Calculated properties

Within PBE, Ta2Hf2CN3 (P-6m2) (on the lattice of Ta2Nb2CN3) (remark: doubtful) is found to have a density of states within about 0.2 eV of the Fermi energy of 0.327 states/eV per atom.
Experiment gives unstrained BN (F-43m) an electronic permittivity of 4.5. Within r²SCAN, w-boron nitride (P63mc, #186) ((0001) biaxial strain, ε_∥ = +3%, ε_⊥ = 0) is found to have a lowest q = 0 optical phonon frequency ν_opt (minus sign if imaginary) of 482.5 cm^-1 and an ε_∞ (isotropic average) of 4.520.
ε-FeSi (P213) was studied in LDA, where its volume per atom equals 11 Å^3/atom.
Within PET-OMAD-S (machine-learned potential), Ti2WN3 (I4/mmm, #139) is found to have a formation enthalpy of -1.3 eV atom⁻¹.
Within PBE, Hf2Ti2CN3 (R-3m) (+4.5% uniaxial strain along [0001]) is found to have a density of states within about 0.2 eV of the Fermi energy of 0.357 states/eV per atom, an energy difference ΔE with respect to the unstrained lattice of 26.24 meV per atom and a uniaxial normal stress (compression negative) of 17.09 GPa.
KLaTi2O6 (Pmm2) (on the lattice of KLaHf2O6) was studied in mBJ, where its harmonic average of the effective mass of holes over crystal directions equals 1.944 m0.
Pb2HfNbO6 (Fm-3m) was studied in MACE-MPA-0 (machine-learned potential), where its lowest q = 0 optical phonon frequency ν_opt (minus sign if imaginary) equals -117.5 cm^-1.
WGeSi (C2/m, #12) was studied in r²SCAN, where its formation enthalpy equals -0.1 eV atom⁻¹.